Simulation summary

## Cs2CdCl3I [I4mm], on the lattice of Cs2PbCl3I
DFT-PBEsol results
remark: without LO-TO splitting
highest zone-center phonon: 243 cm-1

## PtTe2 [P-3m1, trigonal], -0.5% uniaxial strain parallel to [11-20]
DFT (r2SCAN) results
remark: without LO-TO splitting
highest zone-center phonon: 169 cm-1

## SnGeSi4 [Imm2, orthorhombic], at 2 GPa
DFT-PBEsol results
lowest optical phonon at the zone centre (negative if imaginary): 67.14 cm⁻¹
mean lattice thermal conductivity at 300 K: 41.42 W/(m K)
mean lattice thermal conductivity at 300 K with a single isotope of each element: 46.35 W/(m K)

## In5P3As2 [C2]
DFT (r2SCAN) results
remark: doubtful
mean electronic relative permittivity: 10.88
long-wavelength refractive index (mean over directions): 3.299

## Cs2PtH2 [I4/mmm, tetragonal]
hybrid DFT (HSE06) results
calculated band gap: 2.32 eV

## Ga2PN [P4/mmm]
DFT-PBEsol results
lowest optical phonon at the zone centre (negative if imaginary): -233.0 cm⁻¹

## Ta3Nb2CN4 [P-6m2, hexagonal]
PET-OMat-S (machine-learned potential) results
elastic constant C44: 172.9 GPa
Poisson's ratio (Hill average): 0.242
longitudinal speed of sound in a polycrystal: 7.041 km/s
transverse speed of sound in a polycrystal: 4.109 km/s
elastic Debye temperature: 607.8 K

## Fe5Ga [Cmmm, orthorhombic], +0.8% biaxial strain parallel to (001)
r2SCAN+rVV10 results
magnetic moment: 2.19 μB/atom

## Ag3Ga [Pm-3m], +0.8% biaxial strain in the (111) plane
hybrid DFT (HSE06) results
remark: without LO-TO splitting
highest zone-center phonon: 152 cm-1

## delafossite CuInO2 [R-3m], +1.5% uniaxial strain along [11-20]
HISS results
remark: without LO-TO splitting
highest zone-center phonon: 702 cm-1
experiment: unstrained CuInO2 (3-layer polytype, R-3m): highest zone-centre phonon 678 cm⁻¹ (powder, Raman)

## InGaTe [P3m1, trigonal]
r2SCAN+SOC results
formation energy: -0.18 eV/atom

## Nb2CrMn [Fm-3m]
HSEsol results
remark: doubtful: a missing or small moment may come from starting with too little spin, or none
lowest optical phonon at the zone centre (negative if imaginary): 246.6 cm⁻¹